Simulation summary

Compound; Space group; System; Theory; Remark; Result; expt.
Fe3Al2B2; Cmmm, orthorhombic; (100) surface plane, 7.2 Å thin film; PBEsol; -; magnetic moment per atom 0.46 Bohr magnetons per atom; -
BaCuSeF; P4/nmm; (100) surface, 8.3 Å film; LDA; -; theoretical band gap 1.41 eV; bulk BaCuSeF (P4/nmm): optical gap = 3.0 eV (at about 300 K)
Ga7AlSe6S2; P3m1, trigonal; neutral Se vacancy defect (site 6 of 6), 48-atom simulation cell, with respect to the elemental phases; r²SCAN+D3(BJ); -; formation energy 3.14 eV; -
La2AlSi; Amm2, orthorhombic; (010) surface plane, 4.5 Å thin film; HSE06; -; WF 2.89 eV; -
Ca2MgS3; Immm, orthorhombic; -; r²SCAN+D3(BJ); doubtful; conduction-band effective mass 0.43 mₑ; -
Ta3AlC2 MAX phase; -; Zr-on-Ta substitution (3-fold site), 1 out of 24; r2SCAN; -; "cell length a 3.098 angstrom; length of lattice vector c 19.20 angstrom; average nearest-neighbor distance at the 3-coordinate dopant site 2.257 angstrom; per-atom volume change ΔV/V0 0.713 %"; -
SnC5Si2; I-4, tetragonal; -; PBEsol; -; formation enthalpy 0.49 eV atom⁻¹; -
beta-copper(II) orthovanadate; -; -; HSE06; not the ground state; "theoretical E_LUMO − E_HOMO 2.668 eV; maximum spin magnetic moment on a single atom 0.764 μ_B"; -
W2TiVO8; Imm2, orthorhombic; neutral interstitial O, supercell of 36 atoms; N12; -; "density of states within about 0.4 eV of the Fermi energy 0.459 states/eV per atom; DOS spin polarization near EF 14.13 %; total spin magnetic moment of the cell 4.966 μ_B; maximum spin magnetic moment on a single atom 1.644 μ_B"; -
ScMnO3; P21/c, monoclinic; S-on-O substitution (site 1 of 3), 1 out of 24; LDA; not the ground state; "theoretical largest gap near EF 0.456 eV; theoretical E_LUMO − E_HOMO 0.456 eV"; -
FrLiZnPo2; I-4m2, tetragonal; (100) surface plane, 6.8 Å thin film; r²SCAN+D3(BJ)-ATM; -; ionization potential (IP) 4.03 eV; -
Ba3SSe2; C2/c, monoclinic; As-on-S substitution, 1 out of 6; r²SCAN+rVV10; -; "total spin magnetic moment of the cell 1 μ_B; maximum spin magnetic moment on a single atom 0.663 μ_B"; -
L10 NbIr; -; -; AM05; -; density of states within about 0.4 eV of the Fermi energy 0.828 states/eV per atom; -
VSnS4; Imma, orthorhombic; neutral Sn-on-vanadium antisite, supercell of 36 atoms; PBEsol; -; "density of states within about 0.4 eV of the Fermi energy 0.436 states/eV per atom; total spin magnetic moment of the cell 0.000 μ_B; maximum spin magnetic moment on a single atom 0.000 μ_B"; -
Ba2Ta2O7; C2/m, monoclinic; -; LDA; doubtful; hole effective mass mh* harmonically averaged over directions 2.527 mₑ; -
In3PSb2; P-3m1; -; MS-B86bl; -; theoretical band gap 0.00 eV; -
Sc2HfNiCu2Al3; Amm2, orthorhombic; -; HISS; -; theoretical band gap 0.00 eV; -
Nb2CN; Cmc21, orthorhombic; B-on-N substitution, 1 out of 8; LDA; -; density of states within about 0.4 eV of the Fermi energy 0.609 states/eV per atom; -
LuPd2Si2; I4/mmm; Pt substituting for Pd, 1 in 10; HSE06; -; density of states within about 0.4 eV of the Fermi energy 0.364 states/eV per atom; -
W2IrPt; P4/mmm, tetragonal; neutral interstitial B, 36-atom simulation cell, with respect to the elemental phases; r2SCAN; doubtful; formation energy 0.85 eV; -
Cd3Se2Te; Fdd2, orthorhombic; neutral Cd vacancy defect (site 3 of 3), supercell of 24 atoms; HISS; doubtful: the moment doesn't fit the electron count, so bands are partly filled on this k-mesh; "theoretical largest gap near EF 1.120 eV; theoretical E_LUMO − E_HOMO 0.000 eV; total spin magnetic moment of the cell 1.25 μ_B; maximum spin magnetic moment on a single atom 0.398 μ_B"; -
Co3Ni8; C2/m, monoclinic; (100) surface plane, 7.5 Å thin film; EAM (force field); -; specific surface energy 2.74 J/m2; -
HgZnTe2; P1, triclinic; Al-on-Zn substitution (site 1 of 3), 1 out of 6; HSE06; doubtful: it includes the strain energy of another functional's geometry; substitution energy 1.03 eV; -
Y4CBi2; Fmmm, orthorhombic; -; HSE06; -; density of states within about 0.4 eV of the Fermi energy 0.612 states/eV per atom; -
MoSSe; Pmma, orthorhombic; isolated sheet, thickness 1 layer; HSE06+D3; -; theoretical minimum direct energy gap 2.127 eV; -
Pt3Ag; P-6m2; Mg substituting for Ag, 1 in 9; PBEsol; -; substitution energy -1.75 eV; -
SiO2; C2/m; H substituting for O (site 4 of 8), 1 in 24; vdW-DF2; -; "total spin magnetic moment of the cell 1 μ_B; maximum spin magnetic moment on a single atom 0.188 μ_B"; -
Ni4Fe4CoPd5; Pm, monoclinic; -; PBEsol; -; atomic volume 12.4 Å^3/atom; -
Mg4CuGa; C2/c, monoclinic; neutral interstitial Mg, 24-atom simulation cell, with respect to the elemental phases; GAM; doubtful: it includes the strain energy of another functional's geometry; formation energy 0.39 eV; -
Fe5Co4Ni; P4/m, tetragonal; -; HSEsol; -; theoretical band gap 0.00 eV; -
Y5Bi4S; I4/m, tetragonal; -; PET-OMat-S (machine-learned potential); without LO-TO splitting; highest-frequency Γ mode without LO–TO splitting 197 cm⁻¹; -
UCuGa; P63/mmc, hexagonal; (11-20) surface plane, 4.6 Å thin film; PBEsol; -; "density of states within about 0.2 eV of the Fermi energy 1.805 states/eV per atom; DOS spin polarization near EF 44.91 %; maximum spin magnetic moment on a single atom 2.175 μ_B"; -